crystal  space group  functional  remark  ΔE<sub>f</sub> [eV per atom]  expt.
NdScSi  I4/mmm  DFT-PBEsol  doubtful  -0.54  -
CaNi<sub>4</sub>GeP<sub>2</sub>  P4/mmm, tetragonal  AM05  -  -0.67  -
GaBr2I  P63/mmc  DFT-PBEsol  -  -0.41  -
La<sub>2</sub>SeSCl<sub>2</sub>  Pmn2<sub>1</sub>, orthorhombic  DFT-PBEsol  -  -2.29  -
CaNbOsGa  F-43m  DFT (r2SCAN)  -  -0.10  -
Sr3NF3  Pm-3m  DFT (LDA)  -  -2.93  -
MgAgAlTe<sub>3</sub>  Cm, monoclinic  DFT-PBEsol  -  -0.45  -
ordered KMgAs<sub>0.5</sub>Sb<sub>0.5</sub>  P4mm, tetragonal  DFT (r2SCAN)  -  -0.78  -
Zr2AgCd  P4/mmm  AM05  -  -0.13  -
LaAuZnAl<sub>2</sub>  I-4m2, tetragonal  hybrid DFT (HSE06)  -  -0.62  -
Sc3PdAl3Si2  P-62m  optB88-vdW  doubtful: it includes the strain energy of another functional's geometry  -0.80  -
Rh3Co  Pm-3m  PET-OMat-S (machine-learned potential)  -  0.05  -
TiTaNbC<sub>3</sub>  P-3m1, trigonal  DFT-PBEsol  -  -0.78  -
W<sub>2</sub>C<sub>3</sub>  P6<sub>3</sub>/mmc, hexagonal  vdW-DF-cx  -  0.44  -
Sc2SnN  Immm  DFT-PBEsol  -  -0.77  -
RhF3  R-3c  DFT (r2SCAN)  -  -1.81  formation enthalpy -143.6 kcal/mol (298 K)
Te<sub>5</sub>Se<sub>3</sub>O<sub>18</sub>  R3, rhombohedral  DFT (r2SCAN)  doubtful: it includes the strain energy of another functional's geometry  -0.93  -
ScYIr4  F-43m  rVV10  -  -0.77  -
MoPtCu  P-6m2  DFT (r2SCAN)  -  -0.13  -
TiSi4C5  P3m1  SCAN+rVV10  -  -0.27  -
LaCu<sub>2</sub>Al<sub>3</sub>  P6/mmm, hexagonal  DFT (r2SCAN)  -  -0.49  -
BaAg<sub>2</sub>Sn<sub>2</sub>  I4/mmm, tetragonal  r2SCAN+SOC  -  -0.43  -
In<sub>2</sub>S<sub>3</sub>  R-3c, rhombohedral  r2SCAN+rVV10  -  -0.83  In2S3 (I41/amd): formation enthalpy -0.74 eV/atom (298 K, thermochemical tables)
ordered Mg<sub>0.5</sub>Zn<sub>0.5</sub>S  Pna2<sub>1</sub>, orthorhombic  DFT-PBEsol  -  -1.12  -